formula & symmetry & case & measured & functional & volume per atom [Å3/atom] \\
\hline
tetragonal BaTiO3 & - & under 4 GPa pressure & BaTiO3 (P4mm) at ambient pressure: volume 12.86 Å³/atom (diffraction) & PBEsol & 12.3 \\
Hf5CN4 & #166 & (0001) in-plane biaxial strain of +1% & - & PBEsol & 11.7 \\
C & Fd-3m & - & volume 5.67 Å³/atom (323 K, diffraction) & PBE & 5.7 \\
Bi4P3Cl3 & C2/m & -0.75% biaxial strain in the (001) plane & - & PBE+D3(BJ) & 24.8 \\
VNbO4 & #119 & (100) in-plane biaxial strain of +0.5% & - & MACE-MPA-0 (machine-learned potential) & 13.0 \\
PtCo3SnS2 & #166 & uniaxially strained by +1.6% along [0001] & - & PET-OMat-S (machine-learned potential) & 15.1 \\
SiO2 & #9 & uniaxially strained by -4.5% along [100] & unstrained SiO2 (Cc): volume 14.74 Å³/atom (diffraction) & PBE+D3 & 13.5 \\
ordered Si0.5Ge0.5 & #12 & (100) in-plane biaxial strain of -0.75% & - & PET-OMat-S (machine-learned potential) & 21.7 \\
Cu2MnSnTe4 & #121 & - & - & PBE & 29.9 \\
ordered CdS0.5Se0.5 & #166 & - & - & LDA & 20.2 \\
BaMgTi2O6 & #38 & - & - & PBE & 13.0 \\
Li2TaNbO6 & #146 & (0001) in-plane biaxial strain of +2.4% & - & PET-MAD-S 1.6 (machine-learned potential) & 10.9 \\
ScHF & #216 & - & - & SevenNet-0 (machine-learned potential) & 11.5 \\
MgHgS2 & R3m & -3% biaxial strain in the (0001) plane & - & LDA & 22.5 \\
Pt4Pd2GeSi2 & #71 & uniaxially strained by +3% along [010] & - & PBEsol & 15.7 \\
Cs2PdC2 & #164 & - & volume 29.02 Å³/atom (diffraction) & PBE & 30.3 \\